Simulation summary

When C10H23NOZn in P-1 is calculated with r2SCAN+rVV10, the E_hull is 102 meV atom⁻¹, the cohesive energy is 4.10 eV per atom and the density ρ is 1.39 g/cm3.
When RbLiInI3 in P2_1/m is calculated with r2SCAN+rVV10, the Vzz(Rb) is 1.18 ×10²¹ V/m², the EFG asymmetry parameter η at the Rb site is 0.79, the abs(CQ) for Rb is 3.79 MHz, the highest ν_NQR(Rb) is 2.09 MHz, the Vzz(Li) is -0.037 ×10²¹ V/m² and the EFG asymmetry parameter η at the Li site is 0.85.
We ran r2SCAN meta-GGA on Pd3Ge4 in R-3m and found that its V/N is 17.4 Å³ per atom.
We ran r2SCAN+rVV10 on C16H18Cl2N2OZn in P-1 and found that its m*h (4° off [1−10]) is 7.5 m_e and its m*h (2° off [110]) is 9.1 m_e.
When Ni5Cu6 in C2/m is calculated with r2SCAN meta-GGA, the average Bader volume per Ni atom is 11.0 Å³ and the average Bader volume per Cu atom is 10.9 Å³.
When Na5PS4F2 in Amm2 is calculated with r2SCAN meta-GGA, the P–S nearest-neighbor distance is 2.05 Å and the Na–F nearest-neighbor distance is 2.21 Å.
When caesium platinide (Cs2Pt) in P6_3/mmc is calculated with r2SCAN meta-GGA, the pressure coefficient of the band gap dE_g/dP is 70.7 meV/GPa, the theoretical volumetric deformation potential of the energy gap is -1.11 eV, the theoretical direct-gap volume deformation potential aV is -1.20 eV and the bulk modulus is 15.7 GPa.
We ran HSE06 hybrid DFT on CeDy2TmN4 in P2/m (remark: 4f levels left out) and found that its theoretical band-gap energy is 0.00 eV.
When Li3W(PO4)2 in C2/m is calculated with r2SCAN+U, the mean Bader effective charge QB of Li is 0.91 e, the mean Bader effective charge QB of W is 2.12 e, the mean Bader effective charge QB of P is 3.87 e and the mean Bader effective charge QB of O is -1.57 e.
We ran r2SCAN meta-GGA on Nb2Te in C2/m and found that its density ρ is 8.28 g/cm3.
We ran r2SCAN meta-GGA on MnPd3 in P6_3/mmc and found that its on-site magnetic moment m_Mn is 4.20 μ_B and its on-site magnetic moment m_Pd is 0.26 μ_B. In experiments on MnPd3 (I4/mmm), the ordered moment is 4 μB (for Mn, give or take 0.2, by neutron diffraction, on a polycrystal). In experiments on MnPd3 (phase not stated), the ordered moment is 0.2 μB (for Pd, neutron diffraction).
We ran r2SCAN meta-GGA on strontium titanium trioxide (SrTiO3) in P6_3/mmc and found that its electron effective mass mn* (density of states) is 0.75 m_e, its Nc at 300 K is 1.6e+19 per cm³, its energy separation between the two lowest conduction bands is 0.17 eV, its effective mass (holes) is 1.7 m_e, its hole density-of-states effective mass is 1.8 m_e and its effective density of states in the valence band at 300 K is 5.8e+19 per cm³.
When Li3NdPm2Te6 in C2/m is calculated with r2SCAN+rVV10, the CBM effective mass is 0.38 m_e.
When NaTlSnF6 in P312 is calculated with HSE06 hybrid DFT, the theoretical Eg^dir is 5.70 eV, the theoretical band gap including spin-orbit coupling is 5.43 eV and the theoretical SOC-corrected minimum direct gap is 5.62 eV.
We ran r2SCAN meta-GGA on SrGeOSe2 in P2_12_12_1 and found that its shear modulus is 18.3 GPa, its elastic modulus is 44.1 GPa, its transverse contraction ratio is 0.21, its density ρ is 4.45 g/cm3, its bulk modulus is 24.3 GPa and its elastic anisotropy (universal index) is 0.39. When SrGeOSe2 (P212121) is measured, the density is 4.6 g/cm³ (orthorhombic, calculated from X-ray cell).
We ran r2SCAN+rVV10 on C20H14O2S2 in C2/c and found that its electron effective mass mn* (density of states) is 8.8 m_e, its Nc at 300 K is 6.5e+20 per cm³, its energy separation between the two lowest conduction bands is 0.00 eV, its effective mass (holes) is 14 m_e, its hole density-of-states effective mass is 9.4 m_e and its effective density of states in the valence band at 300 K is 7.2e+20 per cm³.
We ran r2SCAN meta-GGA on PrGdOs2P2O2 in P4mm and found that its Gd–O nearest-neighbor distance is 2.28 Å, its Os–P nearest-neighbor distance is 2.33 Å and its Pr–O nearest-neighbor distance is 2.36 Å.
When ScMgCd2 in Fm-3m is calculated with r2SCAN meta-GGA, the scandium 3d occupation number per atom is 2.4, the Sc 3d-band center vs. EF (occupied states) is -1.59 eV, the cadmium 4d occupation number per atom is 9.9 and the Cd 4d-band center vs. EF (occupied states) is -9.32 eV.
We ran r2SCAN meta-GGA on silver gallate (AgGaO2) in Pna2_1 and found that its b-axis hole effective mass is 4.4 m_e, its mh* (∥ c) is 6.8 m_e and its m*h,a is 10 m_e.
We ran r2SCAN meta-GGA on CaUMo4O16 in P2/c and found that its V/N is 14.3 Å³ per atom. Experimentally, it has a volume of 14.25 Å³/atom (diffraction).
When Sc3Mg2Ni2 in Cmmm is calculated with r2SCAN meta-GGA, the elastic constant C44 is 39.4 GPa, the elastic constant C55 is 47.8 GPa and the elastic constant C66 is 55.7 GPa.
We ran r2SCAN shifted to the HSE06 gap on NaLiBaGeS4 in I-4 and found that its refractive index for 589 nm light polarised normal to the c axis is 2.18 and its real part of the refractive index for E ∥ c at 589 nm is 2.17.
When CoNi4Rh4 in I4/mmm is calculated with r2SCAN meta-GGA, the elastic constant C11 is 411 GPa, the elastic constant C12 is 92.0 GPa, the elastic constant C13 is 170 GPa, the elastic constant C33 is 321 GPa, the elastic constant C44 is 147 GPa and the elastic constant C66 is 47.8 GPa.
We ran r2SCAN meta-GGA on Sr3Zn3Ga in C2/m and found that its plasma frequency is 2.96 eV, its root-mean-square Fermi velocity is 3.80 ×10⁵ m/s, its electrical resistivity times electron MFP is 23.5 ×10⁻¹⁶ Ω m², its smallest intraband plasma frequency is 1.74 eV, its plasma frequency along the direction where it is highest is 3.68 eV and its resistivity–mean free path product along the best axis is 15.0 ×10⁻¹⁶ Ω m².
We ran r2SCAN meta-GGA on hcp Ru in P63/mmc and found that its elastic constant C11 is 610 GPa, its elastic constant C12 is 200 GPa, its elastic constant C13 is 188 GPa, its elastic constant C33 is 693 GPa and its elastic constant C44 is 198 GPa. Measurements on it find a C11 of 576.3 GPa (hexagonal, single crystal, 293 K, ultrasonic), a C12 of 187.8 GPa (hcp, single crystal, 298 K, adiabatic), a C13 of 167.4 GPa (hexagonal, single crystal, 293 K, ultrasonic), a C33 of 633.7 GPa (hcp, single crystal, 173 K) and a C44 of 189.1 GPa.
We ran r2SCAN+U on BaMn(PO4)ClF in P2_1/c and found that its Vzz(Ba) is 7.11 ×10²¹ V/m², its EFG asymmetry parameter η at the Ba site is 0.63, its abs(CQ) for Ba is 40.6 MHz, its highest ν_NQR(Ba) is 21.6 MHz, its Vzz(Mn) is -2.59 ×10²¹ V/m² and its EFG asymmetry parameter η at the Mn site is 0.35.
When Cs3CaCu2F9 in C2 is calculated with r2SCAN+U, the V/N is 16.6 Å³ per atom.
When NaCa2ReN4 in Pmn2_1 is calculated with r2SCAN meta-GGA, the Vzz(Na) is 0.173 ×10²¹ V/m², the EFG asymmetry parameter η at the Na site is 0.24, the abs(CQ) for Na is 0.436 MHz, the highest ν_NQR(Na) is 0.220 MHz, the Vzz(Ca) is 2.26 ×10²¹ V/m² and the EFG asymmetry parameter η at the Ca site is 0.79.
When Rb3ZnCl5 in I4/mcm is calculated with HSE06 hybrid DFT, the theoretical Eg^dir is 5.81 eV and the theoretical band gap including spin-orbit coupling is 5.75 eV.
When ordered InSb0.5As0.5 in P-4m2 is calculated with r2SCAN+rVV10, the indium 5s occupation number per atom is 1.1, the In 5s-band center vs. EF (occupied states) is -5.93 eV, the indium 5p occupation number per atom is 1.8, the antimony 5s occupation number per atom is 1.5, the Sb 5s-band center vs. EF (occupied states) is -9.26 eV and the antimony 5p occupation number per atom is 3.6.
We ran r2SCAN+rVV10 shifted to the HSE06 gap on LiClF in P-1 and found that its direct absorption onset at α = 1 μm⁻¹ is 4.79 eV, its theoretical absorption onset relative to the band gap is 0.08 eV, its direct absorption onset at α = 10 μm⁻¹ is 6.45 eV, its α at 589 nm (direct transitions only) is 0.00 per μm and its theoretical maximum power conversion efficiency of a 0.5 μm thick solar cell from direct absorption is 0.0 %.
We ran r2SCAN+rVV10 on C6H26As2Mn3N8S6 in P-1 and found that its effective density of states in the valence band at 300 K is 7.8e+19 per cm³, its VB1–VB2 splitting in the spin channel of the VBM is 0.08 eV and its energy spacing ΔE between the α- and β-spin valence-band tops is 0.44 eV.